r2SCAN run on AlGa₂N₃ (space group Imm2), neutral vacant Al site (Va_Al), relative to the pure elements, supercell of 30 atoms finished: formation energy = 9.4 eV
PBE run on HfZr2GeO8 (space group Pm), Ga substituting for Zr (site 1 of 2), 1 in 4 finished: total spin moment m_s of the cell = 1 μB, highest spin moment of any atom = 0.307 μB
r2SCAN run on Sn2Si3Ge5 (space group Cm), neutral Ge vacancy (site 2 of 3), 30-atom cell finished: mean radial shift ⟨Δr⟩ of the defect's first neighbours (negative if inward) = -0.485 Å, largest host-atom relaxation distance = 1.807 Å
RPBE run on GaAl2N3 (space group Cmc21), (100) surface, 4.7 Å film (remark: doubtful: it includes the strain energy of another functional's geometry) finished: surface energy = 2.3 J/m2
SevenNet-0+D3(BJ) (machine-learned potential) run on O3-NaRhO2 (space group R-3m), (11-20) surface, 4.7 Å film finished: surface energy = 1.6 J/m2
LDA run on La₅YO₉ (space group P3m1) finished: computed maximum gap around the Fermi energy = 3.708 eV, computed E_LUMO − E_HOMO = 3.708 eV
PBEsol run on GaAl₅As₄Sb₂ (space group P1), neutral vacant Sb site (Va_Sb) (next to 3 Al and 1 Ga), relative to the pure elements, supercell of 24 atoms finished: formation energy = 2.9 eV
HSE06 run on α-GeSe, nanosheet, 2-layer slab finished: CBM depth below vacuum = 3.4 eV [experimental value: GeSe (Pnma): electron affinity 4.27 eV (ionisation energy less the band gap)]
PBEsol run on TaFeP (space group Pnma), (010) face, 7.1 Å thick film finished: electron work function = 4.7 eV
SevenNet-0 (machine-learned potential) run on Ni₂InSb (space group Pmn2₁), (100) face, 3.8 Å thick film finished: surface energy = 0.8 J/m2
r2SCAN run on Janus SnSSe (space group P3m1), nanosheet, number of layers: 1 finished: electron effective mass m* = 0.35 m0
PBEsol run on Ta₃Mo₃Al₂C₄ (space group P3m1), Nb-for-Mo substitution (Nb_Mo) (site 3 of 3), 11.1% Nb-doped finished: lattice parameter along the a axis = 3.055 Å, cell parameter along the c axis = 18.77 Å, average nearest-neighbor distance at the 3-coordinate dopant site = 2.157 Å, atomic volume change ΔΩ/Ω_0 = 0.417 %
PBE run on CuPt-ordered In₀.₅Al₀.₅P (space group R3m), (11-20) face, 4.0 Å thick film finished: ⟨d_NN⟩ = 2.366 Å, slab thickness d between the centres of the outermost atoms = 2.661 Å, minimum interatomic distance = 2.308 Å
LDA run on Ga₆PAs₅ (space group Cm), (010) face, 12.1 Å thick film (remark: doubtful: it includes the strain energy of another functional's geometry) finished: surface energy = 0.8 J/m2
PBEsol run on ordered Sb₂S₀.₅SeTe₁.₅, neutral vacant Sb site (Va_Sb) (next to 2 S, 3 Se and 1 Te) in a sheet, 20-atom supercell (remark: doubtful) finished: electron work function = 5.1 eV
PBEsol run on ordered In₀.₈Ga₀.₂As (space group Cm), neutral vacant In site (Va_In) (site 1 of 4), relative to the pure elements, supercell of 30 atoms (remark: doubtful) finished: formation energy = 3.0 eV
PET-OMat-S (machine-learned potential) run on ordered In₀.₆Al₀.₄P₀.₂As₀.₈ (space group Cm) finished: Hill-averaged shear modulus G_H = 31.36 GPa, aggregate Young's modulus Y (VRH) = 79.48 GPa, polycrystalline Poisson's ratio ν (Hill average) = 0.267, Vickers hardness predicted by an empirical model = 4.735 GPa, polycrystalline P-wave velocity = 4.634 km/s, shear sound speed (polycrystalline) = 2.611 km/s
PET-OMat-S (machine-learned potential) run on GaAl₃B₂As₅P (space group Cm) finished: formation enthalpy = -0.2 eV/atom
HSE06@PBE run on 1T-HfSe₂ (space group P-3m1), nanosheet, 2-layer slab finished: computed electronic band gap = 1.2 eV [experimental value: bulk HfSe2 (CdI2 type, P-3m1): band gap 1.13 eV (indirect, optical absorption)]
PBEsol run on B11 TiAg (space group P4/nmm), (110) face, 6.1 Å thick film finished: electron work function = 4.1 eV
PBEsol run on ordered AlAs₀.₂₅P₀.₇₅ (space group P-43m) finished: bulk modulus = 83 GPa
PBE run on WCu₅ (space group P6₃22), (10-10) face, 7.8 Å thick film finished: density of states within about 0.2 eV of the Fermi energy = 0.858 states/eV per atom
PBE run on Ta₂W₂Mo (space group I4mm), (110) face, 6.8 Å thick film finished: electron work function = 4.7 eV
LDA run on ordered Sn₁.₅Ge₀.₅SiN₄ (space group Pm), neutral vacant Si site (Va_Si) (site 1 of 2), relative to the pure elements, supercell of 28 atoms (remark: doubtful: it includes the strain energy of another functional's geometry) finished: formation energy = 10.8 eV
GFN1-xTB (tight binding) run on Ti₃SeS₂ (space group Cm), Zr-for-Ti substitution (Zr_Ti) (next to 3 S and 3 Se), on 1 of 18 sublattice sites finished: density of states within about 0.4 eV of the Fermi energy = 2.433 states/eV per atom
PBE run on ordered Ba₀.₈Sr₀.₂ (space group I4/m), (100) face, 5.4 Å thick film finished: electron work function = 0.7 eV
GFN1-xTB (tight binding) run on Ge₂Si₂C (space group R3m), Ga-for-Si substitution (Ga_Si) (site 1 of 4), 25% Ga-doped finished: density of states within about 0.4 eV of the Fermi energy = 0.221 states/eV per atom
PW91 run on LaPt₂GeSi (space group P4/nmm) finished: density of states within about 0.4 eV of the Fermi energy = 0.518 states/eV per atom
PBEsol run on ordered Cd₀.₅Mg₀.₅S₀.₅Te₀.₅ (space group P3m1) finished: cell volume per atom = 29 Å³/atom
PBEsol run on ordered MgHf₀.₅Ti₀.₅O₃ (space group P4/mmm) (remark: doubtful) finished: reciprocal of the direction-averaged inverse hole effective mass = 1.544 m0
LDA run on RuO2 (space group I41/amd) finished: density of states within about 0.4 eV of the Fermi energy = 0.676 states/eV per atom
PBE+D3(BJ) run on ordered W₀.₅Mo₀.₅Se₂ (space group P-3m1), Sc-for-W substitution (Sc_W), on 1 of 6 sublattice sites (remark: doubtful) finished: total spin moment m_s of the cell = 0.228 μB, highest spin moment of any atom = 0.043 μB